First-principles data

Q: What does GGA-PBEsol give for W₂Ru₅Co in Amm2, orthorhombic?
A: The V/N is 13.5 Å³ per atom.

Experiment gives AgAlS2 (P3m1) a volume of 18.14 Å³/atom (diffraction).
Q: What does GGA-PBEsol give for silver aluminum disulfide in Ama2, orthorhombic?
A: The V/N is 20.8 Å³ per atom.

Task: estimate the GGA-PBEsol result for chalcopyrite cadmium germanium diarsenide in I-42d, tetragonal (biaxial ε_∥ = -0.75%, (110) plane).
Answer: V/N 24.8 Å³ per atom

Q: What does r2SCAN+rVV10 give for SnTaMoS₆ in P3m1, trigonal (at p = 3 GPa)?
A: The V/N is 18.9 Å³ per atom.

Task: estimate the BEEF-vdW result for Mn2Ru3Zn in P-3m1.
Answer: V/N 13.5 Å³ per atom

Task: estimate the GGA-PBEsol result for PbCd₂Se₂Te in P3m1, trigonal.
Answer: V/N 25.7 Å³ per atom

Task: estimate the GGA-PBEsol result for InSbTe₂ in P4/mmm, tetragonal.
Answer: V/N 29.9 Å³ per atom

Q: What does GGA-PBEsol give for Ba2TiRuO6 in I4/mmm?
A: The V/N is 12.5 Å³ per atom.

Q: What does MACE-MPA-0 (machine-learned potential) give for TiMoPt₄ in Pmmm, orthorhombic?
A: The V/N is 15.5 Å³ per atom.

Q: What does PET-OMat-S (machine-learned potential) give for Y₂MnPt₉ in I4/mmm, tetragonal (remark: not the ground state)?
A: The V/N is 16.8 Å³ per atom.

Task: estimate the MEAM (force field) result for Co₃Al₂ in P4/mmm, tetragonal (biaxial ε_∥ = +1.5%, (001) plane).
Answer: V/N 11.8 Å³ per atom

Measurements on MgCu2O3 (Pmmn) find a volume of 9.94 Å³/atom (diffraction).
Task: estimate the GGA-PBEsol result for MgCu₂O₃ in Cmmm, orthorhombic.
Answer: V/N 10.3 Å³ per atom

Measurements on unstrained NbAs2 (C2/m) find a volume of 18.01 Å³/atom (295 K, diffraction).
Task: estimate the GGA-PBEsol result for NbAs2 in C2/m (+2.4% biaxial strain in the (001) plane).
Answer: V/N 18.3 Å³ per atom

Q: What does optPBE-vdW give for ScSeCl in Pmmn, orthorhombic?
A: The V/N is 25.5 Å³ per atom.

Q: What does GGA-PBEsol give for Ba3Ta2CrO9 in P-3m1 (+2% uniaxial strain along [0001])?
A: The V/N is 13.1 Å³ per atom.

Q: What does PBE+U give for V₄CdO₁₀ in C2/m, monoclinic?
A: The V/N is 13.0 Å³ per atom.

Q: What does TM give for CaRh₂O₆ in P-31m, trigonal?
A: The V/N is 12.7 Å³ per atom.

Q: What does CHGNet 0.3.0 (machine-learned potential) give for Ta₃VMn₄Co₈ in Pm-3m, cubic (biaxial ε_∥ = +0.5%, (111) plane)?
A: The V/N is 12.7 Å³ per atom.

Task: estimate the GGA-PBEsol result for TaTiCo₁₀ in Pmmm, orthorhombic.
Answer: V/N 11.1 Å³ per atom

Experimentally, C20H17N3O3 (P1) has a volume of 10.45 Å³/atom (293 K, diffraction).
Task: estimate the MACE-MPA-0+D3(BJ) (machine-learned potential) result for C₂₀H₁₇N₃O₃ in P1, triclinic.
Answer: V/N 10.2 Å³ per atom

Q: What does rVV10 give for HfTiSe4 in Cm?
A: The V/N is 24.2 Å³ per atom.

Experiment gives CO2 (Pa-3) at ambient pressure a volume of 14.82 Å³/atom (150 K, diffraction).
Task: estimate the r2SCAN+D4 result for carbon dioxide in Pbcn, orthorhombic (at p = 2 GPa).
Answer: V/N 12.4 Å³ per atom

Q: What does GGA-PBEsol give for ordered Mo₀.₅W₀.₅ in P4/nmm, tetragonal?
A: The V/N is 15.5 Å³ per atom.

Measurements on Fe3Ga (Pm-3m) find a volume of 12.67 Å³/atom (diffraction).
Task: estimate the r²SCAN result for Fe₃Ga in Pm-3n, cubic.
Answer: V/N 12.2 Å³ per atom

Q: What does rVV10 give for RuPtNiAl in F-43m?
A: The V/N is 14.1 Å³ per atom.

In the lab, FeCo2Ga (Fm-3m) shows a volume of 11.80 Å³/atom (diffraction).
Q: What does r²SCAN give for FeCo2Ga in Fm-3m?
A: The V/N is 11.4 Å³ per atom.

Q: What does GGA-PBEsol give for NaPb4Ta3O12 in Im-3m?
A: The V/N is 13.4 Å³ per atom.

Q: What does r²SCAN give for ordered Hf₀.₅Ti₀.₅O₂ in Pmmn, orthorhombic?
A: The V/N is 10.4 Å³ per atom.

Q: What does MACE-MPA-0 (machine-learned potential) give for La₆Sn₃S₂ in I4/mmm, tetragonal?
A: The V/N is 34.4 Å³ per atom.

Q: What does r²SCAN give for ZrGa₁₂ in Fm-3m, cubic?
A: The V/N is 22.0 Å³ per atom.

Q: What does PBEsol+U+D3(BJ) give for Na₂Li₄UO₆ in P-3m1, trigonal?
A: The V/N is 12.5 Å³ per atom.

Task: estimate the HSE result for Sc₃Co₂Zn in P4/mmm, tetragonal.
Answer: V/N 17.3 Å³ per atom